| Formula | Space group | Case | Theory | Remark | Result | lab value |
|---|---|---|---|---|---|---|
| Cu6CoNi | P-6m2, no. 187 | - | v2-sregTM | - | density of states within about 0.2 eV of the Fermi level 0.501 states/eV per atom; spin polarisation near the Fermi level -17.70 %; largest spin moment on one atom 1.687 μB | - |
| Hf2ZrNi4P4 | I-42m, no. 121 | - | DFT-PBEsol | - | theoretical band gap 0.00 eV | - |
| GeSb4Se7 | P-3m1, no. 164 | - | DFT-r2SCAN | doubtful: it includes the strain energy of another functional's geometry | formation energy -0.25 eV/atom | - |
| Cs2CuAuI6 | I4/mmm | - | PET-OMAD-S (machine-learned potential) | - | volume 38.3 Å³/atom | - |
| Nb4O5 | I4/m, no. 87 | - | MACE-MPA-0 (machine-learned potential) | without LO-TO splitting | highest zone-center phonon 456 cm-1 | - |
| Rh5Pt | P-62m, no. 189 | - | HSE12s | - | volume 13.8 Å³/atom | - |
| Li2HgSiS2Se2 | Fmm2, no. 42 | - | r2SCAN+D3(BJ) | doubtful | hole mass (harmonic mean over directions) 1.014 m_e | - |
| Sc2Rh4ZnGe | R-3m, no. 166 | - | PET-OMat-S (machine-learned potential) | - | elastic constant C44 65.17 GPa; Poisson's ratio (Hill average) 0.309; longitudinal speed of sound in a polycrystal 5.359 km/s; transverse speed of sound in a polycrystal 2.817 km/s; elastic Debye temperature 379.1 K | - |
| In3Ga3AsSb5 | Pmm2, no. 25 | - | DFT-PBEsol | doubtful | refractive index at 193 nm 0.574 | - |
| BaCrF6 | R-3m, no. 166 | spins ferromagnetic | DFT-r2SCAN | - | formation energy -3.36 eV/atom | - |
| Mn3Fe2Co2 | Cm, no. 8 | - | EV93 | - | magnetic moment 1.60 μB/atom | - |
| Ag2PbS3 | Cc, no. 9 | - | DFT-PBEsol | - | volume 24.5 Å³/atom | - |
| CoNiInSb | Pmma, no. 51 | -3% biaxial strain in the (100) plane | DFT-PBEsol | - | density of states within about 0.2 eV of the Fermi level 0.773 states/eV per atom; largest spin moment on one atom 0.000 μB; energy relative to the unstrained cell 8.094 meV/atom; mean in-plane stress, positive in tension -2.592 GPa | - |
| TiPt2S2Se4 | Cm, no. 8 | +4.5% shear strain between [100] and [010] | HSE06+D3 | - | theoretical band gap 1.14 eV | - |
| C14H14Cl2HgN2O | P-1, no. 2 | at 3 GPa | rVV10 | - | volume 9.4 Å³/atom | C14H14Cl2HgN2O (P-1) at ambient pressure: volume 11.55 Å³/atom (293 K, diffraction) |
| Cr4MoN3 | P63/mmc, no. 194 | - | mBEEF | - | volume 10.5 Å³/atom | - |
| FeCoNi6 | P4/mmm, no. 123 | - | PBEsol+SOC | - | density of states within about 0.2 eV of the Fermi level 1.380 states/eV per atom; largest spin moment on one atom 2.783 μB; largest orbital moment on one atom, in size 0.111 μB | - |
| Cd2Zn4S5Se | P3m1 | - | PET-OMat-S (machine-learned potential) | - | elastic constant C44 21.39 GPa; Poisson's ratio (Hill average) 0.316; longitudinal speed of sound in a polycrystal 4.561 km/s; transverse speed of sound in a polycrystal 2.364 km/s; elastic Debye temperature 278.5 K | - |
| AgCd2AlSe4 | Cm, no. 8 | -1.5% uniaxial strain along [100] | DFT-HSE06 | - | theoretical band gap 1.26 eV | - |
| MnFe3PtNi | Pmm2, no. 25 | - | DFT-HSE06 | - | density of states within about 0.2 eV of the Fermi level 0.291 states/eV per atom; spin polarisation near the Fermi level -32.90 %; largest spin moment on one atom 3.702 μB | - |
| CsNaInBi | R3m, no. 160 | - | DFT-PBEsol | - | lattice constant a 5.235 Å; lattice constant c 20.49 Å; density 4.915 g/cm³; mean distance to the nearest neighbour 3.325 Å | - |
| Ag6SbPSe6 | R3 | - | DFT-r2SCAN | - | electron effective mass 0.40 m_e | - |
| SrSnS3 | Pm-3m, no. 221 | at 12 GPa | DFT-PBEsol | - | volume 21.5 Å³/atom | - |
| C10H18Br2N4S2Sn | P-1, no. 2 | +2.4% uniaxial strain along [010], other dimensions held | PET-MAD-S 1.6+D3(BJ) (machine-learned potential) | - | uniaxial stress, positive in tension 0.421 GPa | - |